Q: What does PBEsol give for LiVF6 (C2/m) (remark: doubtful: two programs disagree under PBEsol)?
A: The volume is 13.5 Å³/atom.

Task: estimate the vdW-DF3-opt1 result for wurtzite BeTe (under biaxial strain of +0.75% in the (11-20) plane).
Answer: volume 22.6 Å³/atom

Task: estimate the PBEsol result for ScZr2Al (P4/mmm).
Answer: volume 20.8 Å³/atom

Q: What does HSE06 give for VW2Zr (P4/mmm)?
A: The volume is 16.5 Å³/atom.

Q: What does MS2 give for ordered Mg0.25Zn0.75Se0.5Te0.5 (P3m1) (8 GPa)?
A: The volume is 23.4 Å³/atom.

Task: estimate the PBEsol result for Mg3Zn2O5 (C2/m).
Answer: volume 9.5 Å³/atom

Experiment gives SrF2 (Fm-3m) a volume of 15.54 Å³/atom (diffraction).
Task: estimate the PBEsol result for cubic SrF2 (Fm-3m).
Answer: volume 16.0 Å³/atom

Task: estimate the r2SCAN result for Mn2RuTi3 (P4/mmm) (remark: doubtful).
Answer: volume 14.0 Å³/atom

Task: estimate the r2SCAN result for MgPb2Se4Sn (P2/m) ([010] axis strained uniaxially by +1.5%).
Answer: volume 26.9 Å³/atom

Q: What does HSE06 give for CoSc4 (I4/m) (under biaxial strain of +0.5% in the (100) plane)?
A: The volume is 21.0 Å³/atom.

Q: What does PBEsol give for In2LuN6Sc3 (P3m1)?
A: The volume is 11.9 Å³/atom.

Task: estimate the TM result for Mn5Si (R32) (remark: doubtful).
Answer: volume 10.8 Å³/atom